First-principles data

Calculations on Sn₄P₃ [R3̄m, rhombohedral] with PBE+D3 yield a theoretical Eg of 0.00 eV.

With PBE, we obtain for Mg₂GeSiN₄ [Pc, monoclinic] a lattice parameter along the a axis of 5.129 Å, a cell length b of 6.590 Å and a c of 5.425 Å.

With r²SCAN, we obtain for CuNd₂O₄ [I4/mmm, tetragonal] a volume of 13.2 Å³ per atom. Experiment gives CuNd2O4 (I4/mmm) a volume of 13.53 Å³/atom (diffraction).

Calculations on Al₂S₃(101̄1) [R3̄c, rhombohedral] (7.5 Å slab) with PBE+D3 yield an E_vac − E_CBM of 4.14 eV.